Formula	Symmetry	Case	Functional	Remark	Result	experiment
tetragonal Bi2Ca11O11	I4/mmm, tetragonal	-	r2SCAN	-	photon-energy span of the optically clear window above the lowest-lying plasmon mode 2.13 eV; width of the spectral range with hyperbolic behavior 2.27 eV; chroma 54; lightness L* 83; a* -14; b* (yellowness/blueness) 53	-
rhombohedral HgPbO3	R-3c, rhombohedral	-	r2SCAN	-	magnetization M 0.00 μ_B/atom	-
trigonal SnKSb	P3m1, trigonal	-	HSE06	-	calculated bandgap 0.76 eV	SnKSb (P63mc): optical gap 0.54 eV (from a Tauc plot for an indirect gap, at an unstated temperature, by diffuse reflectance)
Ir2Al3	Immm	(015) surface	r2SCAN	-	work function φ 4.64 eV	-
cubic AlTaOs2	Fm-3m, cubic	temperature: 300	Boltzmann equation in r2SCAN	without scattering by electrons	directionally averaged lattice contribution to the thermal conductivity at 300 K (DFT, r2SCAN) 42.8 W m⁻¹ K⁻¹; r2SCAN BTE phonon thermal conductivity κ_ph in the direction of poorest heat conduction at 300 K 42.81 W m⁻¹ K⁻¹; ratio of κ_L in the most conductive direction to that in the least conductive at 300 K (Boltzmann transport, r²SCAN) 1.00	-
KFeO2	Pna21	-	r2SCAN+U	-	bulk modulus 57 GPa	-
orthorhombic BiRbCsSb	P212121, orthorhombic	-	r2SCAN+rVV10	-	density 5.03 g/cm³; formation energy with respect to competing phases 13 meV per atom; atomisation energy per atom 2.28 eV per atom	-
MoBO3	R-3c	-	HSE06	-	calculated E_g^dir 3.32 eV	-